Ca₂MgWO₆ [R3, #146]
functional: DFT-HSE06
remark: without LO-TO splitting
top optical phonon: 864 cm⁻¹
experimental value: Ca2MgWO6 (P21/c): highest zone-centre phonon = 836 cm⁻¹ (powder, Raman)

TiMoAl₆ [Cmmm, #65]
functional: DFT-r2SCAN
volume: 15.1 Å³ per atom

MnAl₂O₅ [Cc, #9]
functional: DFT-r2SCAN
volume: 9.0 Å³ per atom

W₆OBr₃Cl₇ [R32, #155]
functional: r²SCAN+rVV10
shear modulus: 12 GPa
Young's modulus: 29 GPa

Sc₅GaS₄ [I4/m, #87], (001)-oriented surface
functional: DFT-r2SCAN
work function: 3.22 eV

Mg₃Zn₁₁O₁₄ [Cm, #8]
functional: the study of doping limits (r²SCAN+rVV10, against HSE06's band edges)
p-type doping limit above the valence-band top: 0.03 eV
n-type doping limit below the conduction-band bottom: -1.45 eV

LaAgOTe [P4/nmm]
functional: DFT-r2SCAN
energy of formation: -2.11 eV per atom

ScHf₇TiN₁₁ [Cm, #8]
functional: DFT-r2SCAN
shear modulus: 121 GPa
Young's modulus: 310 GPa